With vdW-DF-cx, we obtain for In₄SSe₃Te₂ (R3m) a D(E) averaged from about 0.2 eV below to about 0.2 eV above E_F of 0.210 states/eV per atom.
With PET-OMat-S (machine-learned potential), we obtain for ScTl₃C₃ (scandium thallium carbide) (P6₃/mmc) (remark: without LO-TO splitting) a highest Γ-point phonon frequency of 511 cm^-1.
Calculations on C₁₀H₁₀F₆ClN₂P (C2/m) (under +4.5% shear between [100] and [010]) with rVV10 (remark: doubtful) yield a m_h* (harmonic average over directions) of 7.137 m0.
With rigid-ion Morse (force field), we obtain for Ca₄SnSiO₈ (Cmmm) (remark: without LO-TO splitting) a highest Γ-point phonon frequency of 976 cm^-1.
With PET-OMAD-S (machine-learned potential), we obtain for KAsZr2O6 (Amm2) (at 6 GPa) an atomic volume of 13.5 Å^3/atom.
With GGA-PBEsol, we obtain for Pb₄STe₃ (R3̄m) an atomic volume of 31.3 Å^3/atom.
Calculations on Cs₂Rb₂KCuBi₂ (R3̄m) with HSE yield an atomic volume of 43.8 Å^3/atom.
With GGA-PBEsol, we obtain for the Fe-Rh-Cu compound Fe₅RhCu₂ (I4/mmm) an atomic volume of 11.6 Å^3/atom.
Calculations on AsSe (P2₁/c) (-2% uniaxial deformation along [010]) with MACE-MPA-0+D3(BJ) (machine-learned potential) yield an atomic volume of 26.9 Å^3/atom. Experimentally, unstrained AsSe (P21/c) has a volume of 26.63 Å³/atom (diffraction).
With SevenNet-l3i5 (machine-learned potential), we obtain for SrCuTeO6 (P-31m) a Voigt–Reuss–Hill shear modulus of 20.36 GPa, an E_Hill of 54.77 GPa, an ω_max(Γ) of the simulation cell of 599.7 cm^-1, an energy relative to the ordered P312 structure of 222.7 meV/atom, a VRH Poisson's ratio of 0.345 and a longitudinal sound speed in the polycrystalline material of 4.244 km s⁻¹.
Calculations on the W-Mo compound W₄Mo₃ (R3̄m) ((0001)-plane biaxial strain: +2.4%, cell clamped out of plane) with GGA-PBEsol yield a D(E) averaged from about 0.2 eV below to about 0.2 eV above E_F of 0.526 states/eV per atom, an energy relative to the unstrained structure of 36.73 meV/atom and an average in-plane stress (σ_xx + σ_yy)/2 (tensile > 0) of 14.89 GPa.
With r2SCAN+rVV10, we obtain for HgMoO₄ (mercury molybdenum oxide) (I4₁/a) an atomic volume of 12.8 Å^3/atom. In experiments on HgMoO4 (C2/c), the volume is 13.58 Å³/atom (diffraction).
Calculations on C₄H₃F₂N (Pbca) (at 1 gigapascals) with rVV10 yield a m_h* (harmonic average over directions) of 2.387 m0.
Calculations on AgPS (Pnma) (at 1 gigapascals) with HSE yield a cell length a of 11.96 Å, a b of 3.510 Å, a cell length c of 5.883 Å, a ρ of 4.597 g cm⁻³, a mean nearest-neighbour distance of 2.179 Å and a shortest bond length from P to its first coordination sphere of 2.055 Å.
With r²SCAN, we obtain for TaFe₂B (tantalum iron boride) (Cmcm) a ρ of 11.34 g cm⁻³, a mean nearest-neighbour distance of 2.203 Å, a cell length a of 3.119 Å, a b of 8.687 Å, a cell length c of 6.561 Å and an average distance from the Fe site to its first coordination shell of 2.153 Å.
With r²SCAN, we obtain for Zn₇S₃Se₄ (Imm2) ((001)-plane biaxial strain: +1%, cell clamped out of plane) a theoretical band gap E_g of 1.91 eV.